DFT results

Compound	Space group	Case	Method	Remark	Result	measured
ordered Ni2Sn0.5Ge0.5O4	F-43m	-	PBE+U	-	net magnetization 0.00 μB per atom	-
Bi2CoFeO6	R3	-	PBEsol	-	net magnetization 0.50 μB per atom	-
ordered YSc0.5Al0.5N2	R-3m	-	MACE-MPA-0 (machine-learned potential)	-	elastic stiffness c44 110.6 GPa	-
ordered Sn0.5Ge0.5Se	Pmc21	+1% biaxial strain in the (001) plane, other dimensions held	LDA	-	calculated minimum direct energy gap 0.784 eV	-
vacancy-ordered double perovskite cesium chlorostannate	-	+1% biaxial strain in the (001) plane	PBE0@PBE	-	calculated minimum direct energy gap 4.720 eV	unstrained Cs2SnCl6 (vacancy-ordered double perovskite, Fm-3m): band gap = 3.9 eV
niobium monophosphide	P63/mmc	-	WC	-	calculated bandgap 0.00 eV	NbP (non-centrosymmetric tetragonal, I41md): band gap = 0 eV (metallic, no gap)
GaIn2SbAs2	I-4m2	-	PET-MAD-S 1.6+D3(BJ) (machine-learned potential)	-	atomic volume 28.0 Å^3/atom	-
beta-lithium metagallate	-	-1% uniaxial strain along [010]	HSE06@PBE	-	calculated minimum direct energy gap 5.043 eV	unstrained LiGaO2 (Pna21): band gap = 5.6 eV (powder, optical band gap)
silver tetrachlorogallate	C2/m	-	PBE+D3(BJ)	-	atomic volume 23.0 Å^3/atom	-
ordered In0.5Ga0.5Te	I222	at 2 GPa	MACE-MPA-0 (machine-learned potential)	-	atomic volume 29.0 Å^3/atom	-
W2TaSi6	C2/m	-	LAK	doubtful: it includes the strain energy of another functional's geometry	heat of formation -0.23 eV/atom	-
BaSrNb2O6	P4/mmm	at 3 GPa	MACE-MPA-0 (machine-learned potential)	-	atomic volume 13.7 Å^3/atom	-
ordered HgS0.4Se0.4Te0.2	Imm2	-	SevenNet-l3i5 (machine-learned potential)	-	shear modulus (VRH average) 12.58 GPa; VRH-averaged elastic modulus E 34.31 GPa; VRH Poisson's ratio 0.363; v_L (polycrystal) 2.814 km s⁻¹; shear sound speed (polycrystalline) 1.304 km s⁻¹; θ_D from elastic constants 140.2 K	-
LaSc3O6	P3m1	-	PBEsol	-	atomic volume 12.1 Å^3/atom	-
B2PN	-	free-standing 2D crystal, -3% biaxial strain in its plane	WC	-	frequency of the lowest Γ-point optical mode (negative values denote imaginary frequencies) -106.0 cm-1	-
YAl5N6	P2/m	-	PBE	doubtful: it includes the strain energy of another functional's geometry	heat of formation -1.15 eV/atom	-
ordered Sn0.25Ge0.25Si0.5O2	Pmmm	-	rigid-ion Morse (force field)	without LO-TO splitting	ω_max(Γ) 982 cm-1	-
scandium sesquioxide	R3m	-1.2% uniaxial strain along [11-20]	r2SCAN	doubtful	electron effective mass 0.85 m0	-
ReRu3	P63/mmc	+0.75% biaxial strain in the (10-10) plane	PBE	-	calculated bandgap 0.00 eV	-
Sb6C5Se5	Cm	-	HSEsol	-	calculated bandgap 0.00 eV	-
ordered Hg0.25Zn0.75S0.875Se0.125	P3m1	-2% biaxial strain in the (11-20) plane	HSE06@PBE	-	calculated minimum direct energy gap 1.739 eV	-
4H-ZnS	P63mc	-1.6% biaxial strain in the (0001) plane	PBE	-	a 3.791 Å; unit-cell parameter c 12.73 Å; density ρ 4.085 g/cm3; mean nearest-neighbor separation 2.340 Å; shortest center-to-vertex distance in the S coordination polyhedron 2.339 Å; distance from S to its farthest first-shell neighbor 2.358 Å	unstrained ZnS (4H, P63mc): a = 3.82, c = 12.48 Å; unstrained ZnS (wurtzite, P63mc): density = 4.0859 g/cm³ (298 K, X-ray diffraction)
SiGe5	I-4m2	at 1.5 GPa	PET-OMAD-S (machine-learned potential)	-	frequency of the lowest Γ-point optical mode (negative values denote imaginary frequencies) 72.57 cm-1	-
hexagonal boron nitride	-	-2% uniaxial strain along [1-100]	rev-vdW-DF2	-	E_strained − E_unstrained 9.736 meV atom⁻¹; uniaxial normal stress (compression negative) -17.31 GPa	-
ordered GaP0.2As0.4Sb0.4	R3m	-	r2SCAN	-	heat of formation -0.32 eV/atom	-
rocksalt titanium(III) nitride	-	+0.75% biaxial strain in the (001) plane	PBEsol	-	frequency of the lowest Γ-point optical mode (negative values denote imaginary frequencies) 512.4 cm-1	-
Ge3C	P3m1	-	PET-MAD-S 1.6 (machine-learned potential)	-	elastic stiffness c44 52.29 GPa; VRH Poisson's ratio 0.241; H_V (empirical estimate) 8.966 GPa; v_L (polycrystal) 5.573 km s⁻¹; shear sound speed (polycrystalline) 3.255 km s⁻¹; θ_D from elastic constants 417.7 K	-
orthorhombic tridymite (silicon(IV) oxide)	C2221	+3% uniaxial strain along [010]	PBEsol	-	electron effective mass 0.56 m0	SiO2 (amorphous): electron mass = 0.5 m_e (film, tunnelling effective mass, thermally grown thin oxide, Fowler-Nordheim tunnelling)
MnZnGeO4	Pnma	-	r2SCAN	-	highest spin moment of any atom 4.570 μ_B	-
HfVSSe3	P3m1	+1% uniaxial strain along [1-100]	PBE+D3(BJ)	-	N(E) within ~0.4 eV of E_F 0.439 states/eV per atom; near-E_F spin polarization 59.25 %; highest spin moment of any atom 1.167 μ_B; E_strained − E_unstrained 0.603 meV atom⁻¹; uniaxial normal stress (compression negative) 1.014 GPa	-
Na2Mg2CS	P4mm	-	PBEsol	-	calculated bandgap 0.66 eV	-
TiFePtNi	Pmmm	-	LDA	-	net magnetization 0.42 μB per atom	-